{"compound": "tetragonal Br5Cs2IZr", "space_group": "I4mm, #107", "system": "Ba-on-Cs substitution, site fraction 1/8", "method": "MACE-MPA-0 (machine-learned potential)", "substitutional energy [eV]": -0.89}
{"compound": "tetragonal intermetallic Zr2AuAl2", "space_group": "P4/mbm, #127", "system": "(100) surface, thickness t = 9.8 Å", "method": "HISS+SOC", "calculated bandgap [eV]": 0.00}
{"compound": "tetragonal ordered Sc0.5Al0.5N", "space_group": "P-4m2, #115", "method": "HSE06+BSE", "refractive index at 589 nm including excitonic effects": 2.468}
{"compound": "tetragonal intermetallic WRh3", "space_group": "I4/mmm, #139", "method": "MACE-MPA-0 (machine-learned potential)", "formation energy [eV/atom]": -0.22}
{"compound": "intermetallic IrIn2", "system": "(110) surface slab, about 9 Å thick, with tin in place of the outermost indium", "method": "DFT-HSE06", "workfunction [eV]": 4.52}
{"compound": "trigonal intermetallic Au5Cu3Sn8", "space_group": "P3m1, #156", "system": "Al-on-Sn substitution (site 6 of 8), site fraction 1/24", "method": "DFT-r2SCAN", "substitutional energy [eV]": -0.10}
{"compound": "NbW3", "space_group": "Fm-3m", "method": "DFT-r2SCAN", "a [Å]": 6.390, "mass per unit volume [g/cc]": 16.40, "mean nearest-neighbour (NN) spacing [Å]": 2.767, "minimum atomic pair distance r_min [Å]": 2.767}
{"compound": "orthorhombic lithium strontium arsenide (LiSrAs)", "space_group": "Pnma, #62", "system": "(010) surface, thickness t = 6.7 Å", "method": "r2SCAN+rVV10", "VBM depth below vacuum [eV]": 3.35}
{"compound": "Hg2Ge2P3As", "space_group": "C2", "system": "Se substituting for P (site 2 of 2), 1 in 12", "method": "DFT-r2SCAN", "a [Å]": 12.45, "lattice constant b [Å]": 5.822, "unit cell dimension c [Å]": 5.849, "average distance from the dopant site to its 4 nearest neighbors [Å]": 2.698, "change in average atomic volume [%]": 2.242}
{"compound": "orthorhombic niobium vanadium carbide (Nb3V3C4)", "space_group": "Amm2, #38", "method": "r2SCAN-L", "V/N [Å3/atom]": 10.9}
{"compound": "hexagonal scandium iridium silicide (ScIr6Si4)", "space_group": "P-6m2, #187", "system": "Bi-on-Si substitution (6-fold site), site fraction 1/12", "method": "DFT-HSE06", "remark": "doubtful: it includes the strain energy of another functional's geometry", "substitutional energy [eV]": 3.94}
{"compound": "rhombohedral lanthanum chromium arsenide (LaCrAs2)", "space_group": "R-3m, #166", "method": "DFT-HSE06", "average DOS within approximately ±0.2 eV of the Fermi level [states/eV per atom]": 0.068, "spin polarisation in the vicinity of the Fermi level [%]": -28.37, "largest local spin magnetic moment μ_spin [μ_B]": 3.390}
{"compound": "beta-B2CaH8", "space_group": "P42/m, #84", "system": "Al-on-B substitution, site fraction 1/8", "method": "DD-RSH-CAM", "calculated widest gap in the density of states around E_F [eV]": 7.851, "calculated energy separation between the highest filled and lowest empty states [eV]": 7.851}
{"compound": "palladium indium antimonide (Pd3In2Sb)", "system": "(110) surface slab, film thickness ~12 Å, plane indexed on the ordered lattice, Tl replacing the outermost In atoms", "method": "DFT-HSE06", "workfunction [eV]": 4.34}
{"compound": "monoclinic CuO3S", "space_group": "C2/m, #12", "system": "Se-on-O substitution (2-fold site), site fraction 1/18", "method": "r2SCAN+D4", "total spin magnetic moment of the cell [μ_B]": 0.000, "largest local spin magnetic moment μ_spin [μ_B]": 0.624}
{"compound": "monoclinic GeScTe3", "space_group": "P21/m, #11", "system": "2D form, 2 layers thick", "method": "DFT-r2SCAN", "workfunction [eV]": 5.46}
{"compound": "tetragonal ordered BaSe0.5Te0.5", "space_group": "P4/mmm, #123", "system": "(110) surface, thickness t = 6.8 Å", "method": "DFT-PBEsol", "electron affinity [eV]": 2.50}
{"compound": "orthorhombic gold tin antimonide (AuSn4Sb3)", "space_group": "Pmn21, #31", "system": "Li-on-Sn substitution (site 1 of 3), site fraction 1/16", "method": "DFT-r2SCAN", "average DOS within approximately ±0.4 eV of the Fermi level [states/eV per atom]": 0.187}
{"compound": "rhombohedral intermetallic Pt3Ni4", "space_group": "R-3m, #166", "system": "Ir-on-Pt substitution (next to 3 Ni and 9 Pt), x_Ir = 16.7%", "method": "SOGGA", "average DOS within approximately ±0.4 eV of the Fermi level [states/eV per atom]": 1.534, "spin polarisation in the vicinity of the Fermi level [%]": -41.55, "total spin magnetic moment of the cell [μ_B]": 5.582, "largest local spin magnetic moment μ_spin [μ_B]": 0.707}
{"compound": "cubic intermetallic Hf3NbRh12", "space_group": "Im-3m, #229", "method": "TM", "average DOS within approximately ±0.4 eV of the Fermi level [states/eV per atom]": 0.803}
{"compound": "In2SnTeO8", "space_group": "Cmmm", "system": "Bi substituting for Sn, 1 in 4", "method": "DFT-HSE06", "remark": "doubtful", "calculated widest gap in the density of states around E_F [eV]": 1.368}
{"compound": "YNiIn2", "space_group": "Cmcm", "method": "DFT-r2SCAN", "average DOS within approximately ±0.2 eV of the Fermi level [states/eV per atom]": 0.438}
{"compound": "triclinic strontium calcium tungsten oxide (SrCaWO5)", "space_group": "P1, #1", "method": "MACE-MPA-0 (machine-learned potential)", "polycrystalline shear modulus in the Voigt-Reuss-Hill approximation [GPa]": 20.89, "E_VRH [GPa]": 56.42, "highest Γ-point phonon frequency of the simulation cell [1/cm]": 763.3, "energy of mixing ΔE_mix (reference states: Ca2WO5 and Sr2WO5, both in space group C2) [meV atom⁻¹]": 7.854, "Hill-averaged Poisson ratio": 0.350, "aggregate compressional wave velocity V_P [km/s]": 4.297}
{"compound": "orthorhombic intermetallic Pt2PdAl", "space_group": "Fmmm, #69", "system": "neutral Pd-on-Pt antisite defect (12-fold site), periodic cell with 32 atoms", "method": "DFT-PBEsol", "average DOS within approximately ±0.4 eV of the Fermi level [states/eV per atom]": 0.557}
{"compound": "intermetallic Pt2PdIn4", "system": "(10-11) surface slab, film thickness ~7 Å, plane indexed on the ordered lattice, Mg replacing the outermost In atoms", "method": "DFT-PBEsol", "workfunction [eV]": 3.74}
{"compound": "monoclinic calcium scandium indium oxide (Ca2Sc3InO8)", "space_group": "Cm, #8", "method": "DFT-HSE06", "mass per unit volume [g/cc]": 4.516, "mean nearest-neighbour (NN) spacing [Å]": 2.121, "a [Å]": 10.33, "lattice constant b [Å]": 3.130, "unit cell dimension c [Å]": 10.41, "angle β between the conventional lattice vectors a and c [degrees]": 90.21}
{"compound": "Pt4Cu3", "space_group": "I4/mmm", "system": "(100) surface, 6.8 Å film", "method": "r2SCAN+SOC", "remark": "doubtful: it includes the strain energy of another functional's geometry", "surface formation energy [J m-2]": 1.92}
{"compound": "Cs2TaBrI5", "space_group": "I4mm", "system": "Se substituting for Br, 1 in 4", "method": "DFT (LDA)", "remark": "doubtful: it includes the strain energy of another functional's geometry", "substitutional energy [eV]": 0.66}
{"compound": "rhombohedral sodium lutetium selenide (NaLuSe2)", "space_group": "R-3m, #166", "method": "r2SCAN+SOC", "V/N [Å3/atom]": 24.5}
{"compound": "orthorhombic intermetallic LaIrPtGa2", "space_group": "Cmme, #67", "system": "Zn-on-Ga substitution (5-fold site), site fraction 1/12", "method": "optB88-vdW", "average DOS within approximately ±0.4 eV of the Fermi level [states/eV per atom]": 0.494}
{"compound": "Ag2Se", "space_group": "Pnma", "system": "(001) surface, 13.8 Å film", "method": "HISS", "calculated smallest direct gap [eV]": 0.588, "experiment": "bulk Ag2Se (P212121): band gap 0.15 eV"}
{"compound": "RuRh2Pt6", "space_group": "C2/m", "system": "(010) surface, 7.7 Å film", "method": "r2SCAN+SOC", "workfunction [eV]": 5.46}